Simulation summary

At the rev-vdW-DF2 level, a sheet of GeBi2Te4 (space group R3m) (2 layers) (remark: doubtful) shows a work function of 4.46 eV.
At the LDA level, a (10-10) film of cadmium monoxide (about 12 Å thick, with Cu for the outermost Cd) shows a net moment of 0.06 μB/atom.
According to PBE+D3(BJ), the neutral V_Br defect in alpha-zirconium nitride bromide (24-atom cell) (remark: doubtful: the moment doesn't fit the electron count, so bands are partly filled on this k-mesh) has a net spin moment of the cell of 0.777 μB and a largest spin moment on one atom of 0.107 μB.
According to r2SCAN, a neutral Co-on-Pd antisite in Co3PdSi4 (space group R3) (32-atom cell, from the pure elements) (remark: doubtful: it includes the strain energy of another functional's geometry) has a defect formation energy of -0.95 eV.
At the r2SCAN level, ScInAl2N4 (space group Pm) (remark: doubtful: it includes the strain energy of another functional's geometry) shows an energy of formation of -1.23 eV/atom.
At the MACE-MPA-0 (machine-learned potential) level, In3Ga2As4Sb (space group Imm2) shows a bulk modulus of 51 GPa.
According to HSE06, a sheet of diantimony tritelluride (space group R-3m) (2 layers) has an electron affinity of 4.24 eV.
At the PBE level, a (11-20)-oriented surface of AlGaNAs (space group P3m1) (3.6 Å film) shows an electron affinity of 3.05 eV.
In the lab, GaP (zinc-blende, F-43m) shows a surface energy of 1.9 J/m² ((110) face). At the SevenNet-l3i5 (machine-learned potential) level, a (11-20)-oriented surface of wurtzite gallium monophosphide (space group P63mc) (5.8 Å film) shows a surface energy of 0.67 J/m2.
According to PBEsol, PtBaSi (space group P213) has a volume of 24.2 Å³/atom.
As measured, HfTiO4 (orthorhombic alpha-PbO2 type, disordered, Pbcn) has a formation enthalpy of -2034 kJ/mol (powder, 298 K, oxide-melt solution calorimetry with tabulated oxide enthalpies). At the PBEsol level, hafnium titanate (space group C2/m) shows an energy of formation of -3.36 eV/atom.
According to PBE, a (100)-oriented surface of Hg5S2Se2Te (space group Imm2) (6.5 Å film) (remark: doubtful: it includes the strain energy of another functional's geometry) has a surface energy of 0.15 J/m2.
Measurements on Al2O3 (corundum, R-3c) find a formation enthalpy of -1675.7 kJ/mol (single crystal, 298.15 K, combustion calorimetry). At the PW91 level, theta-aluminum(III) oxide shows an energy of formation of -3.03 eV/atom.
Experimentally, NbSe2 (P63/mmc) has a work function of 5.9 eV. At the PBE level, a sheet of NbSe2 (space group P63/mmc) (1 layer) shows a work function of 5.60 eV.
According to PET-OMat-S (machine-learned potential), the (0001) surface of corundum-type In2O3 (space group R-3c) (9.8 Å film) has a surface energy of 1.05 J/m2.
According to PBE, the neutral V_Ge defect in Ge2SiN4 (space group I-42d) (28-atom cell, from the pure elements) has a defect formation energy of 7.77 eV.
At the HSE06@PBE level, a (11-20)-oriented surface of MgCdSSe (space group P3m1) (8.3 Å film) shows an ionization energy of 6.92 eV.
As measured, PbS (Fm-3m) has a band gap of 0.42 eV (300 K). According to HSE06, galena (lead monosulfide) has a calculated band gap of 0.79 eV.
Measurements on SiO2 (phase not stated) find a mean surface energy of 0.2577 J/m² (powder, filler surface in air, sum of dispersion and polar components, gravimetric wetting measurement). According to PBEsol, the (010) surface of SiO2 (space group Pna21) (10.6 Å film) has a surface energy of 2.02 J/m2.
At the PBEsol level, the neutral N_i defect in TiHfN2 (space group P4/mmm) (32-atom cell) shows a density of states within about 0.4 eV of the Fermi level of 0.353 states/eV per atom.
At the PBEsol level, the Au_Ni defect in In2Ni (space group I4/mcm) (1 in 8) shows a substitution energy of 0.09 eV.
Experiment gives Cu2SnS3 (Cc) an ionisation energy of 5.18 eV (powder, photoemission yield spectroscopy). According to r2SCAN, a (010)-oriented surface of monoclinic dicopper tin trisulfide (5.8 Å film) has an ionization energy of 5.07 eV.
At the MACE-MPA-0+D3(BJ) (machine-learned potential) level, K3TaNb2O9 (space group Amm2) shows a volume of 13.2 Å³/atom.
According to BLYP, Sc5InYN7 (space group Cm) has a hole mass (harmonic mean over directions) of 0.497 m_e.